Within MACE-MPA-0 (machine-learned potential), ZrHfGe2S8 (space group Immm) is found to have a mean atomic volume of 21.2 A^3/atom.

Ti5Se4 (space group I4/m) (biaxial ε∥ = +1.5%, (001) plane) was studied in r2SCAN, where its cell parameter a equals 9.825 Å, its cell length c equals 3.466 Å, its ρ equals 5.512 g cm⁻³, its mean distance to the closest neighbouring atom equals 2.603 Å, its min. Ti–1NN distance equals 2.590 Å and its maximum first-shell bond length around titanium equals 2.866 Å.

Sr4ZrTi3O12 (space group Pmmm) was studied in PBEsol, where its hole effective mass mh* harmonically averaged over directions equals 1.262 mₑ.

Within PBE, a 2D sheet of WMoS2Se2 (uniaxial strain of +0.8% parallel to the shortest primitive vector) is found to have a lowest optical phonon frequency at Γ (imaginary shown as negative) of 113.5 cm^-1.

K2PtSeS (space group Pmmm) (biaxial ε∥ = -2.4%, (001) plane) was studied in PBE, where its mean atomic volume equals 25.8 A^3/atom.

ordered SnS1.5Se0.5 (space group P3m1) was studied in rev-vdW-DF2, where its density of states N(E) averaged over approximately EF ± 0.2 eV equals 0.393 states/eV per atom.

ordered Ge0.75Si0.25O2 (space group Immm) (-3.6% axial strain in the [100] direction) was studied in rigid-ion Morse (force field), where its mean atomic volume equals 9.0 A^3/atom.

Experimentally, HfW2 (Fd-3m) has a volume of 18.08 Å³/atom (diffraction). cubic Laves phase HfW2 was studied in PBEsol, where its mean atomic volume equals 17.7 A^3/atom.

Zr2N2O (space group Cc) was studied in PBE, where its ρ equals 5.755 g cm⁻³, its mean distance to the closest neighbouring atom equals 2.068 Å, its cell parameter a equals 9.480 Å, its lattice constant b equals 5.597 Å, its cell length c equals 5.897 Å and its β (conventional cell) equals 123.4 degrees.

Within HSE06@PBE, Zn6SSe3Te2 (space group P3m1) (at 3 GPa) is found to have a computed bandgap of 1.25 eV.

KCuVN2 (space group P-4m2) was studied in PBEsol, where its density of states N(E) averaged over approximately EF ± 0.2 eV equals 0.398 states/eV per atom, its spin polarisation in the vicinity of the Fermi level equals 37.87 % and its largest on-site spin moment equals 0.812 Bohr magnetons.

NaLaZr2O6 (space group Imm2) (biaxial ε∥ = +1.2%, (001) plane) was studied in HSE06@PBE, where its computed bandgap equals 5.68 eV.

Measurements on unstrained LiCoO2 (layered rhombohedral, R-3m) find a = 2.816, c = 14.053 Å (hexagonal setting, powder XRD). Measurements on unstrained LiCoO2 (layered, R-3m) find a density of 5.1 g/cm³ (theoretical density). layered LiCoO2 (+3% axial strain in the [0001] direction) was studied in PBEsol, where its cell parameter a equals 2.803 Å, its cell length c equals 14.21 Å, its ρ equals 5.042 g cm⁻³, its mean distance to the closest neighbouring atom equals 1.960 Å, its min. O–1NN distance equals 1.910 Å and its maximum first-shell bond length around oxygen equals 2.110 Å.

Experimentally, SrFeO2 (P4/mmm) has an ordered moment of 3.6 μB (for Fe, 10 K, neutron powder diffraction). infinite-layer SrFeO2 (space group P4/mmm) was studied in PBEsol, where its density of states N(E) averaged over approximately EF ± 0.2 eV equals 0.467 states/eV per atom, its average vF equals 3.241 10⁵ m/s, its spin polarisation in the vicinity of the Fermi level equals -71.05 % and its largest on-site spin moment equals 2.992 Bohr magnetons.

Within LDA, BaSrHfZrO6 (space group Pmmm) (-0.5% axial strain in the [001] direction) is found to have a CBM effective mass of 0.47 mₑ.

Within PBEsol, Li2Cd2NAs (space group R3m) is found to have an E_form of -0.16 eV atom⁻¹.

Within MACE-MPA-0+D3(BJ) (machine-learned potential), NaLiY2S4 (space group P1) (P1 ordered phase) is found to have a speed of sound (shear waves, polycrystal) of 3.300 km s⁻¹ and a Debye temperature from elastic constants of 397.0 K.

Bi5SbSe4Te5 (space group P3m1) was studied in PBE+D3(BJ), where its hole effective mass mh* harmonically averaged over directions equals 0.126 mₑ.

Within GLLB-SC, ordered Ge0.25Si0.75O2 (space group Cmmm) (biaxial ε∥ = -1.5%, (001) plane) is found to have a CBM effective mass of 0.48 mₑ.

Within PBE, CuIO3 (space group P63) is found to have a CBM effective mass of 0.77 mₑ.

Within PBE, Ta2S5 (space group Pmmn) (remark: doubtful: it relaxed to a cell whose proportions differ from the given one's by over 8%) is found to have a CBM effective mass of 0.80 mₑ.

Within PET-MAD-S 1.6 (machine-learned potential), HfZrTi2O8 (space group Cmm2) (+1% axial strain in the [100] direction) is found to have a total energy per atom referenced to zero strain of 1.398 meV atom⁻¹ and an applied uniaxial stress (σ > 0 for tension) of 3.836 GPa.

Within LDA, RuFe5Pt2 (space group Cmmm) (remark: doubtful: it includes the strain energy of another functional's geometry) is found to have an E_form of 0.07 eV atom⁻¹.

Within PET-OMAD-S (machine-learned potential), Ga2Al2GeO8 (space group C2/m) (at 1.5 GPa) is found to have a mean atomic volume of 10.2 A^3/atom.